DFT results

Calculations on the Mn-Fe-Be-Al compound Mn4Fe2BeAl [Pmm2] with r2SCAN+rVV10 yield a magnetization M of 0.0 μB/atom.
Calculations on WN2 [P63/mmc] with r²SCAN yield a formation energy of -0.4 eV atom⁻¹.
Calculations on Na2ZrS3 [Imm2] with r²SCAN yield a formation energy of -1.7 eV atom⁻¹.
With r²SCAN, we obtain for Co3FeO8H4 [Cm] an average volume per atom of 7 Å^3/atom.
Calculations on CsBi2F7 (cesium bismuth fluoride) [P6_3/mmc] with PBE yield an average volume per atom of 19 Å^3/atom.
Calculations on BeB2N2 [P3m1] with HSE06 yield a formation energy of -0.6 eV atom⁻¹.
Calculations on LuSbO4 [I4_1/a] with HSE06 yield a calculated band gap of 4.2 eV.
With r²SCAN, we obtain for Co3CuBe2Si2 (cobalt copper beryllium silicide) [P-4m2] an average volume per atom of 10 Å^3/atom.
With r²SCAN, we obtain for NdHO [P-62m] (remark: 4f moments left out) a magnetization M of 0.0 μB/atom.
With r²SCAN, we obtain for potassium dithionate [P321] an average volume per atom of 17 Å^3/atom. Experimentally, K2S2O6 (P321) has a volume of 17.40 Å³/atom (diffraction).
Calculations on orthorhombic potassium magnesium chloride with r²SCAN yield an electronic part of the relative permittivity at the r²SCAN level of 2.67.
Calculations on Al2CrTe4 (aluminum chromium telluride) [I4/m] with r²SCAN yield a largest atom-resolved magnetic moment of 3.80 Bohr magnetons, a μ_0M_s of 0.21 T and an energy of the lowest non-ferromagnetic order relative to the ferromagnetic state of 2 meV per magnetic atom.